rhombohedral Cr2LaO6Y (space group R3, no. 146), at 5 GPa by RPBE => calculated band gap 1.58 eV
rhombohedral AlGaO3 (space group R-3, no. 148), biaxial ε∥ = -1.2%, (10-10) plane by PBEsol => calculated band gap 3.70 eV; vs measured: AlGaO3 (alloy, R-3c): band gap 6.45 eV (film, XPS energy-loss onset)
orthorhombic AlGaInP3 (space group Imm2, no. 44), in the InGaAlAs3 lattice by HSE06@PBE => calculated band gap 1.61 eV
rock-salt lithium chloride, biaxial ε∥ = +2%, (111) plane by HSE06 => calculated band gap 7.53 eV; vs measured: unstrained LiCl (NaCl structure, Fm-3m): band gap 9.4 eV